Computed values

| Crystal | Symmetry | Case | Method | Remark | Result | experiment |
|---|---|---|---|---|---|---|
| ordered In₀.₂₅Ga₀.₇₅Se | P3m1, no. 156 | substitutional Cd on the In site (CdIn), substituted fraction x = 1/4 | PBE+D3(BJ) | - | lattice constant a 3.836 Å; lattice constant c 15.96 Å; mean distance from the doped site to its 4 nearest neighbours 2.615 Å; change in volume per atom -1.153 % | - |
| CsCl-type TlI | Pm-3m | (110) surface, 5.9 Å film | PET-MAD-S 1.6 (machine-learned potential) | - | surface energy 0.12 J/m2 | - |
| ordered Al₀.₇₅In₀.₂₅ | I4/mmm, no. 139 | (100)-oriented surface, slab thickness = 4.2 Å | GGA-PBE | - | density of states within about 0.2 eV of the Fermi level 0.608 states/eV per atom | - |
| ordered TiSi₀.₅Ge₀.₅ | C2/m, no. 12 | (010)-oriented surface, slab thickness = 3.7 Å | GGA-PBE | - | surface energy 1.61 J/m2 | - |
| seifertite (SiO₂) | Pbcn, no. 60 | - | HSE | - | calculated band gap 7.84 eV | SiO2 (phase not stated): band gap 8.95 eV |
| AlGaIn₂O₆ | Cm, no. 8 | - | GGA-PBEsol | doubtful: the cell and its end members may not have kept one structure | energy of mixing from Ga3AlO6 and In3AlO6 in the Cm structure 14.48 meV/atom | - |
| Ir₂Co | C2/c, no. 15 | (001)-oriented surface, slab thickness = 4.3 Å | r²SCAN | doubtful | work function 5.34 eV | - |
| ordered Hf₀.₅Ti₀.₅C | R3̄m, no. 166 | - | LAK | - | density of states within about 0.4 eV of the Fermi level 0.128 states/eV per atom | - |
| Al₂GaInO₆ | R3, no. 146 | substitutional N on the O site (NO) (site 1 of 2), 16.7% N-doped | GGA-PBEsol | - | lattice constant a 5.108 Å; lattice constant c 13.41 Å; mean distance from the doped site to its 4 nearest neighbours 2.027 Å; change in volume per atom 2.068 % | - |
| chalcopyrite MgSiN₂ | - | (110)-oriented surface, slab thickness = 11.4 Å | GGA-PBE | - | calculated smallest direct gap 2.847 eV | MgSiN2 (Pna21): smallest direct gap 6.35 eV (film, optical transmittance) |
| ZrHfBa₂O₆ | P4/mmm, no. 123 | neutral O vacancy defect (VO) (next to 2 Hf), 30-atom supercell, referenced to the pure elements | MACE-MPA-0 (machine-learned potential) | - | defect formation energy 6.41 eV | - |
| FeLi₃F₆ | P3̄1m, no. 162 | substitutional O on the F site (OF), 16.7% O-doped | GGA-PBE | - | net spin moment of the cell 4 μB; largest spin moment on one atom 2.730 μB | - |
| Zr₂HfSe₆ | C2/m, no. 12 | sheet, 1-layer | PET-OMat-S+D3(BJ) (machine-learned potential) | - | cleavage energy 0.44 J/m2 | - |
| Ge3Si3N8 | P-6 | S substituting for N (next to 1 Ge and 2 Si), 1 in 24 | MACE-MPA-0 (machine-learned potential) | - | substitution energy 2.49 eV | - |
| half-Heusler RuTaSb | - | substitutional Ir on the Ru site (IrRu), substituted fraction x = 1/8 | r²SCAN | - | calculated widest gap near the Fermi level 0.855 eV; calculated gap between filled and empty levels 0.000 eV | - |
| CrWNb₂N₂ | P4mm, no. 99 | (110)-oriented surface, slab thickness = 6.5 Å | GGA-PBE | doubtful | work function 3.81 eV | - |
| Pd2GeSi | Pmn21 | - | SevenNet-l3i5 (machine-learned potential) | - | energy of formation -0.50 eV/atom | - |
| WC-type NbN | P6̄m2, no. 187 | neutral Nb vacancy defect (VNb), 36-atom supercell, Nb-rich conditions | LDA | - | defect formation energy 3.89 eV | - |
| CaLi₂SiO₄ | I4̄2m, no. 121 | (100)-oriented surface, slab thickness = 10.1 Å | GGA-PBEsol | - | calculated band gap 3.92 eV | - |
| defect chalcopyrite In₂ZnSe₄ | - | neutral In antisite on the Zn site (InZn), 35-atom supercell | GGA-PBEsol | - | mean outward shift of the defect site's first shell of neighbours 0.165 Å; largest shift of a host atom 0.166 Å | - |
| NiP | Pbca, no. 61 | (010)-oriented surface, slab thickness = 10.3 Å | WC | - | calculated band gap 0.00 eV | - |
| Ni₂Co₂MoV | C2, no. 5 | - | PBE+D2 | doubtful: it includes the strain energy of another functional's geometry | energy of mixing from VMoNi4 and VMoCo4 in the C2/m structure 10.55 meV/atom | - |
| CdLi₂SiGe₂ | R3m, no. 160 | neutral Si vacancy defect (VSi), 24-atom supercell, referenced to the pure elements | RPBE | doubtful: it includes the strain energy of another functional's geometry | defect formation energy 0.09 eV | - |
| ordered Al₀.₂₅Ga₀.₇₅N | P3m1, no. 156 | - | PET-OMat-S (machine-learned potential) | doubtful: the cell and its end members may not have kept one structure | energy of mixing from AlN and GaN in the P63mc structure 5.742 meV/atom | - |
| anticotunnite Rb₂S | - | neutral Rb vacancy defect (VRb) (3-fold site), 24-atom supercell, S-rich conditions | PET-OMat-S+D3(BJ) (machine-learned potential) | - | defect formation energy 0.32 eV | - |
| InSb | - | neutral In antisite on the Sb site (InSb), 32-atom supercell, Sb-rich conditions | PBE+D3(BJ) | doubtful | defect formation energy 1.27 eV | - |
| BaCa2As2 | Cmc21 | (100) surface, 6.9 Å film | HSE06@PBE | - | electron affinity 2.82 eV | - |
| SnSi2C3 | P3m1 | Ga substituting for Sn, 1 in 4 | GGA-PBE | - | lattice constant a 3.224 Å; lattice constant c 8.046 Å; mean distance from the doped site to its 4 nearest neighbours 2.018 Å; change in volume per atom -2.766 % | - |
| LiBC | P6₃/mmc, no. 194 | neutral B vacancy defect (VB), 54-atom supercell | GGA-PBE | doubtful: the moment doesn't fit the electron count, so bands are partly filled on this k-mesh | net spin moment of the cell 0.555 μB; largest spin moment on one atom 0.086 μB | - |
| B₂AsSb | R3m, no. 160 | substitutional Si on the B site (SiB) (next to 3 As and 1 Sb), substituted fraction x = 1/14 | LDA | - | lattice constant a 3.548 Å; lattice constant c 17.36 Å; mean distance from the doped site to its 4 nearest neighbours 2.400 Å; change in volume per atom 3.141 % | - |
| Mn₂PAsS₆ | Cm, no. 8 | - | PBE+D2 | - | largest spin moment on one atom 3.490 μB | - |
| ZrNF | P21/c | (001) surface, 7.9 Å film | GGA-PBEsol | - | electron affinity 1.48 eV | - |